Computed values

Zn₁₉S₁₈ (P-4m2) / HSE06 / calculated band gap 2.61 eV
Hg₂Ba₂NaCsSe₂S₂F₂ (C2/m) / HSE06 / calculated band gap 1.86 eV
Cd₄Hg₃Se₄S₃ (I-4m2) / r2SCAN+rVV10 / calculated band gap 0.38 eV
HfCuCsSe₃ (Cmcm) / HSE06 / calculated band gap 1.20 eV; vs experiment: band gap = 1.2 eV (powder, diffuse reflectance)
Ba₃CoC₃N₃ (P6₃/m) / HSE06 / calculated band gap 1.18 eV
Magnéli phase Ti₈O₁₅ / r²SCAN / calculated band gap 0.00 eV
InK₁₅Rb₁₆O₈Cl₁₆ (Cm) / HSE06 / calculated band gap 1.88 eV
Mg₃AsN (Cmcm) / r²SCAN / calculated band gap 0.00 eV